Simulation summary

With r2SCAN meta-GGA, we obtain for Al2Ta3Ti3C4 in P3m1, no. 156 a mean atomic volume of 13.0 Å³ per atom.

Calculations on α-quartz SiO2 in P3221 with non-SCC DFTB (tight binding) yield a total energy with respect to the rutile-type structure of -164.2 meV/atom.

Calculations on TiSnPb2O6 in Fm-3m, no. 225 with DFT (PBE) (remark: doubtful: it includes the strain energy of another functional's geometry) yield an energy relative to the P4mm phase of 24.82 meV/atom.

With rev-vdW-DF2, we obtain for MgGeO2 in Cm (at 2 GPa) a calculated band gap of 1.34 eV.

Calculations on PbEuS2 in R-3m, no. 166 (-3% (0001) biaxial strain) with DFT (PBE) yield a strain perpendicular to the (0001) plane of 2.853 %.

Calculations on h-scandium nitride with r2SCAN meta-GGA yield a G_Hill of 75.14 GPa, a Hill-averaged Young's modulus of 196.7 GPa and a polycrystalline Poisson's ratio ν (Hill average) of 0.309.

Calculations on wurtzite magnesium telluride in P63mc, no. 186 (+1.5% (10-10) biaxial strain) with r2SCAN+SOC yield a harmonic average of the effective mass of holes over crystal directions of 0.486 m0.

Calculations on Pb2Cs2Br5I in Cmmm, no. 65 (-0.8% (010) biaxial strain) with HSE06@PBE yield a calculated smallest direct gap of 1.962 eV.

With DFT (PBEsol), we obtain for NiPdPtFe in Pmmm, no. 47 (+1.5% (010) biaxial strain) an a-axis length of 3.674 Å, a b lattice parameter of 3.721 Å, a c lattice constant of 3.864 Å, a mass density of 13.08 g/cm3, a mean distance to the closest neighbouring atom of 2.615 Å and a distance from iron to the closest atom in its first coordination shell of 2.615 Å.

Calculations on MnZnNa2O4 in P-6m2, no. 187 with SevenNet-l3i5 (machine-learned potential) yield a mean atomic volume of 13.3 Å³ per atom.

With DFT (PBE), we obtain for Co3Sm2Ge in P63/mmc, no. 194 an a-axis length of 5.325 Å and a c lattice constant of 7.981 Å.

In the lab, MgAl (phase not stated) shows a band gap of 0 eV (metallic, no gap). With SCAN, we obtain for MgAl in R-3m a calculated band gap of 0.00 eV.

Calculations on titanium orthosilicate (TiSiO4) in F-43m, no. 216 with DFT (PBE) yield a calculated band gap of 4.14 eV.

With DFT (PBE), we obtain for Ru5Ta3B2 in P4/mbm, no. 127 an a-axis length of 9.450 Å.

In experiments on CuTh2 (I4/mcm), the volume is 26.00 Å³/atom (diffraction). With PET-OMat-S (machine-learned potential), we obtain for CuTh2 in I4/mcm, no. 140 a mean atomic volume of 25.7 Å³ per atom.

Calculations on GeSi3 in P2/m, no. 10 (ε_[100] = +0.5%, uniaxial) with PET-OMAD-S (machine-learned potential) yield a lowest ω_opt(Γ) (< 0 if imaginary) of 69.24 cm-1.

With DFT-LDA, we obtain for IrCoNiSi6 in Imm2 a mean atomic volume of 13.4 Å³ per atom.

With PET-OMat-S (machine-learned potential), we obtain for NbTa2N3 in Pmc21, no. 26 (+1% (100) biaxial strain) an energy difference ΔE with respect to the unstrained lattice of 4.412 meV/atom and an average in-plane stress (tensile positive) of 6.034 GPa.

With DFT-LDA, we obtain for Sc2Se2Te in R-3m, no. 166 a harmonic average of the effective mass of holes over crystal directions of 0.226 m0, a G_Hill of 23.48 GPa, a Hill-averaged Young's modulus of 59.28 GPa, a single-crystal elastic constant C11 of 98.63 GPa and a single-crystal elastic constant C12 of 28.48 GPa.

With DFT (PBE), we obtain for VTiNb2S8 in Cm, no. 8 a magnetization M of 0.10 μB per atom.

Calculations on Nb2V2HfN5 in I4mm, no. 107 with SevenNet-l3i5 (machine-learned potential) yield a single-crystal elastic constant C44 of 39.67 GPa, a polycrystalline Poisson's ratio ν (Hill average) of 0.366, a longitudinal sound velocity vl (polycrystalline) of 6.867 km s⁻¹, a transverse sound velocity vt of the polycrystalline aggregate of 3.156 km s⁻¹ and a θD from elastic constants of 483.2 K.

With MACE-MPA-0+D3(BJ) (machine-learned potential), we obtain for Ca2ZrTiO6 in Pmm2 (remark: without LO-TO splitting) a highest phonon wavenumber at q = 0 (without LO–TO splitting) of 769 cm-1.

Calculations on WMoS2Se2 in P-6m2 with GFN1-xTB (tight binding) (remark: doubtful: it relaxed to a cell whose proportions differ from the given one's by over 8%) yield a harmonic average of the effective mass of holes over crystal directions of 1.087 m0, a G_Hill of 33.17 GPa, a Hill-averaged Young's modulus of 82.90 GPa, a single-crystal elastic constant C11 of 165.8 GPa and a single-crystal elastic constant C12 of 30.67 GPa.

In the lab, unstrained GaAs (F-43m) shows a volume of 22.59 Å³/atom (diffraction). Calculations on zinc-blende gallium arsenide (+1.5% (110) biaxial strain) with GFN1-xTB (tight binding) yield a mean atomic volume of 24.6 Å³ per atom.